AM05 gives alpha-cesium antimony chloride (space group P321, trigonal) a volume of 36 Å³ per atom. In the lab, it shows a volume of 33.68 Å³/atom (diffraction).
HISS predicts that seligmannite CuPbAsS₃ (based on the r2SCAN crystal structure) has a calculated least direct gap of 2.02 eV. When it is measured, the band gap is 1.33 eV (295 K).
PBE0 gives zinc-blende mercury telluride an elastic constant C33 of 53.6 GPa, an elastic constant C44 of 22.5 GPa and an elastic constant C66 of 22.5 GPa. Measurements on it find a C44 of 21.1 GPa (single crystal).
RPBE gives strontium copper oxychloride (space group I4/mmm, tetragonal) (remark: it relaxed far from the starting structure) a spin moment of Cu of 0.00 μB. In experiments on Sr2CuO2Cl2 (I4/mmm), the ordered moment is 0.34 μB (for Cu, at a low temperature, by neutron scattering).
HSE06, corrected for spin-orbit coupling predicts that Cu2NiSn (space group Fm-3m) has a formation energy of 0.0 eV per atom. Measurements on Cu2NiSn (alloy, Fm-3m) find a formation enthalpy of -0.1461 eV/atom (298 K, tin solution drop calorimetry).
G0W0@PBE predicts that CaFe2O4-type strontium indate (based on the r2SCAN crystal structure) has a calculated band gap of 3.5 eV. When it is measured, the band gap is 3.6 eV (tunnel structure).
DFT-LDA predicts that face-centered cubic platinum has a longitudinal speed of sound of 4.25 km/s, a transverse speed of sound of 1.74 km/s and a Debye temperature of 239 K. In the lab, Pt (Fm-3m) shows a longitudinal speed of sound of 3.96 km/s (298 K), a transverse speed of sound of 1.76 km/s (polycrystal) and a Debye temperature of 240 K (compiled low-temperature limit).
DFT (PBE) gives rock-salt barium oxide a TO phonon at Γ of 71.2 cm⁻¹. In experiments on it, the zone-centre TO phonon is 155 cm⁻¹ (rocksalt).
SCAN predicts that chromium(III) fluoride (space group R-3c, rhombohedral) has a lattice constant a of 4.916 Å and a lattice constant c of 13.234 Å. In the lab, CrF3 (R-3c) shows a = 4.989, c = 13.219 Å (VF3 type).
optB88-vdW predicts that YbB6 (space group Pm-3m) has a longitudinal speed of sound of 6.86 km/s, a transverse speed of sound of 3.82 km/s and a Debye temperature of 538 K. In the lab, it shows a Debye temperature of 763 K.
r2SCAN0 predicts that bcc cesium has a magnetic moment of 0.0 μB per atom.
AM05 predicts that Zr2Ag (space group I4/mmm) has a volume of 21 Å³ per atom. As measured, it has a volume of 21.08 Å³/atom (diffraction).
DFT (PBE) gives rock-salt ytterbium monosulfide (space group Fm-3m, cubic) a lattice constant a of 5.577 Å. Experimentally, YbS (Fm-3m) has a = 5.68 Å.
DFT (PBEsol) gives neodymium(III) telluride (space group Pnma, orthorhombic) a volume of 31 Å³ per atom. When it is measured, the volume is 31.72 Å³/atom (153 K, diffraction).
G0W0@PBE gives CdSr₂Ge₂OS₆ (space group P-42₁m, tetragonal) (based on the r2SCAN crystal structure) a calculated band gap of 4.0 eV. Experiment gives it a band gap of 3.62 eV (optical).
PBE0 gives 2H-tungsten diselenide a highest phonon at Γ with LO-TO splitting of 321 cm⁻¹.
BEEF-vdW gives spinel tin nitride an elastic constant C33 of 234 GPa, an elastic constant C44 of 123 GPa and an elastic constant C66 of 123 GPa.
r2SCAN meta-GGA gives zircon-type ytterbium orthovanadate a magnetic moment of 0.0 μB per atom.
BEEF-vdW gives vanadium(III) oxychloride (space group Pmmn, orthorhombic) a lattice constant a of 3.384 Å, a lattice constant b of 3.758 Å and a lattice constant c of 8.280 Å. Experiment gives VOCl (Pmmn) a = 3.295 Å (powder X-ray Rietveld refinement, on the paper's own axes).
optB88-vdW gives KNb3O8 (space group Cmcm) a volume of 15 Å³ per atom. In the lab, it shows a volume of 14.91 Å³/atom (diffraction).
revTPSS gives barium hydride (space group Pnma, orthorhombic) a volume of 18 Å³ per atom. As measured, BaH2 (Pnma) has a volume of 18.54 Å³/atom (diffraction).
QSGW with the vertex predicts that Pb2NbO2(SeO3)2Cl (space group P21) (on the r2SCAN structure) has a calculated least direct gap of 4.87 eV.
RPBE predicts that AgLaSb₂ (space group P4/nmm, tetragonal) has a formation energy of -0.7 eV per atom.
rVV10 gives α-MoO3 (space group Pnma) a lattice constant a of 14.105 Å, a lattice constant b of 3.722 Å and a lattice constant c of 3.940 Å. Measurements on MoO3 (Pnma) find a = 13.86, b = 3.697, c = 3.962 Å (diffraction, on the paper's own axes).